DFT results

Q: What does AM05 give for Na$_2$SiO$_3$ (sodium metasilicate) [Cmc2$_1$]?
A: The average volume per atom is 13.1 Å^3/atom.
In the lab, it shows a volume of 12.58 Å³/atom (diffraction).

Q: What does B3LYP give for cubic perovskite rubidium calcium fluoride?
A: The average volume per atom is 18.3 Å^3/atom.
When it is measured, the volume is 17.56 Å³/atom (diffraction).